Calculated properties

crystal, space group, case, method, result, lab value
tetragonal tungsten monoboride, -, -, r2SCAN, bulk modulus B0 362 GPa, "bulk modulus = 381 GPa (powder, radial X-ray diffraction in a diamond anvil cell to 36 GPa)"
rock-salt SrTe, Fm-3m, -, PBE+D3, cell length a 6.617 Å, a = 6.65 Å (rock salt)
GdNi, Cmcm, -, r2SCAN, mean atomic volume 20 Å3/atom, volume = 20.62 Å³/atom (diffraction)
Ru2VSi, Fm-3m, -, r2SCAN0, mean atomic volume 13 Å3/atom, -
Ge2Hf3, P4/mbm, -, rVV10, mean atomic volume 19 Å3/atom, -
cubic thallium manganese chloride, -, -, r2SCAN+rVV10, E_form -1.5 eV atom⁻¹, -
CdS4Tm2, Fd-3m, -, OFR2, mean atomic volume 24 Å3/atom, -
manganese niobate, Pbcn, -, BLYP, E_form -2.6 eV atom⁻¹, -
hexagonal Laves phase Os2Y, -, -, B3LYP, Os spin moment 0.26 μ_B, -
pyrite-type nickel disulfide, Pa-3, at the r2SCAN geometry, mBJ, calculated Eg (direct) 1.76 eV, -
BiKSe2, R-3m, based on the r²SCAN-rVV10 crystal structure, r2SCANh, calculated energy gap 1.9 eV, "optical gap = 1.09 eV (at room temperature, by diffuse reflectance, on a powder)"
K3SbS4, Cmc21, -, HSEsol, frequency of the highest optical mode at Γ with LO–TO splitting 404 cm^-1, -